First-principles data

We ran r²SCAN+rVV10 on C10H7F2N3O (P-1) (at 1 GPa) and found that its theoretical smallest direct gap is 3.308 eV.
When Cu2CdGeTe4 (I-42m) is calculated with B3LYP, the theoretical smallest direct gap is 0.941 eV.
We ran DFT-LDA on MoMn2N (R-3m, rhombohedral) (remark: not the ground state) and found that its magnetic moment is 0.6 μB/atom.
We ran HSE06 hybrid DFT on CdZn6Se7 (R3m) (-0.75% biaxial strain in the (0001) plane) and found that its strain normal to the (0001) plane is 0.486 %.
When MgCu2SiS4 (Pmn21) is calculated with MACE-MPA-0+D3(BJ) (machine-learned potential), the volume is 18 Å³/atom. Experimentally, it has a volume of 18.83 Å³/atom (293 K, diffraction).
When 4H-germanium carbide (-3% strain applied along the [0001] axis) is calculated with r2SCAN meta-GGA, the hole mass (harmonic mean over directions) is 0.375 m_e, the energy relative to the unstrained cell is 16.25 meV/atom and the uniaxial stress, positive in tension is -14.80 GPa.
When TiPdGe (Pnma) is calculated with r2SCAN meta-GGA, the density of states within about 0.4 eV of the Fermi level is 0.414 states/eV per atom.
When MoW2Se3Te3 (P3m1) (at 3 GPa) is calculated with r²SCAN+rVV10, the change in volume is -5.937 %.
We ran PET-OMat-S (machine-learned potential) on FeLuSi (Cmcm, orthorhombic) and found that its formation energy is -0.6 eV/atom.
When Ga3B3As4P2 (P3m1, trigonal) is calculated with DFT (PBEsol), the theoretical band gap is 0.0 eV.
When SnSi7C3Ge5 (R3m, rhombohedral) is calculated with r²SCAN+rVV10, the formation energy is 0.3 eV/atom.
We ran PET-OMat-S (machine-learned potential) on Sn2Co3S2 (R-3m, rhombohedral) and found that its volume is 16 Å³/atom. In experiments on it, the volume is 15.54 Å³/atom (diffraction).